Computed values

Formula & Symmetry & Case & Method & Remark & Result & lab value \\
\hline
zinc-blende cadmium monosulfide & - & +2.4% uniaxial strain along [111] & r2SCAN & - & mean electronic relative permittivity 5.517; long-wavelength refractive index (mean over directions) 2.349 & unstrained CdS (hawleyite, F-43m): refractive index = 2.5 (at 589 nm); unstrained CdS (zincblende, F-43m): electronic permittivity = 5.27 \\
Co2NiAl3 & P4/mmm & - & TPSS & - & density of states within about 0.2 eV of the Fermi level 0.586 states/eV per atom & - \\
F5SrTi & C2/c & at 4.5 GPa & r2SCAN+D3(BJ) & - & computed band gap 1.07 eV & - \\
Cd2Hg2MgSe5 & I-4m2 & - & SCAN0 & - & computed smallest direct gap 1.651 eV & - \\
GePSr & P4/nmm & - & PBEsol & - & density 4.193 g/cm³; mean distance to the nearest neighbour 2.500 Å; lattice constant a 4.249 Å; lattice constant c 8.391 Å; mean distance from the Ge site to its first shell of neighbours 2.248 Å & - \\
CdPt2Ru & P4/mmm & - & PBEsol & - & formation energy -0.09 eV per atom & - \\
NbPd2 & Immm & - & PBEsol & without LO-TO splitting & highest zone-center phonon 200 cm⁻¹ & - \\
LaScSi & I4/mmm & - & LAK & - & density of states within about 0.2 eV of the Fermi level 1.103 states/eV per atom & - \\
C4Ca3Fe4La & I4mm & -1% biaxial strain in the (100) plane & SevenNet-0 (machine-learned potential) & without LO-TO splitting & highest zone-center phonon 478 cm⁻¹ & - \\
GaO2SY & P4mm & - & SevenNet-l3i5+D3(BJ) (machine-learned potential) & - & elastic constant C44 33.71 GPa; Poisson's ratio (Hill average) 0.286; longitudinal speed of sound in a polycrystal 5.852 km/s; transverse speed of sound in a polycrystal 3.203 km/s; elastic Debye temperature 428.2 K & - \\
Bi2ScAlO6 & R3 & - & HSE06 & - & computed band gap 4.13 eV & - \\
cadmium metaarsenate & P-31m & - & PBEsol & - & formation energy -1.28 eV per atom & - \\
AlAs4GaIn2 & P-4m2 & - & r2SCAN & - & density 5.095 g/cm³; mean distance to the nearest neighbour 2.515 Å; lattice constant a 4.163 Å; lattice constant c 11.78 Å; mean distance from the As site to its 4 nearest neighbours 2.551 Å & - \\
NiSiTi & C2/m & - & r2SCAN & - & phonon-limited resistivity at 300 K 42.2 μΩ cm & - \\
BaF4Hg & P4/mmm & - & PBEsol & doubtful & hole mass (harmonic mean over directions) 2.096 m_e & - \\
Al4LaRhSi2 & P4/mmm & - & r2SCAN & - & formation energy -0.69 eV per atom & - \\
chalcopyrite copper indium ditelluride & - & -0.5% biaxial strain in the (110) plane & r2SCAN & - & energy relative to the unstrained cell 0.434 meV/atom; mean in-plane stress, positive in tension -0.460 GPa & - \\
AlNb2V3 & R-3m & - & PBEsol & doubtful & resistivity from phonons at 300 K (in the basal plane) 104.2 μΩ cm; resistivity from phonons at 300 K (along c) 79.96 μΩ cm; electron-phonon coupling constant λ 1.487; electrons' mean free path at 300 K 1.271 nm & - \\
CoLuOP & P4/nmm & +1.5% biaxial strain in the (001) plane & r2SCAN & - & lowest optical phonon at the zone centre (negative if imaginary) 61.04 cm⁻¹ & - \\
Ga4H4S3Te & P1 & - & HSE06+D3(BJ) & doubtful: the cell and its end members may not have kept one structure & energy of mixing from GaSH and GaTeH in the P1 structure 23.96 meV/atom & - \\
HgMg3O4 & R-3m & - & PBEsol+D3(BJ)+U & - & computed smallest direct gap 1.345 eV & - \\
germanium disulphide & P3121 & - & r2SCAN & - & volume 23.4 Å³ per atom & GeS2 (I-42d): volume = 22.88 Å³/atom (diffraction) \\
NbSe2Te2W & P3m1 & - & rev-vdW-DF2 & - & elastic constant C33 50.05 GPa; elastic constant C44 7.82 GPa; Poisson's ratio (Hill average) 0.276 & - \\
CSbTa6 & R-3 & - & HISS+SOC & - & density of states within about 0.2 eV of the Fermi level 0.507 states/eV per atom & - \\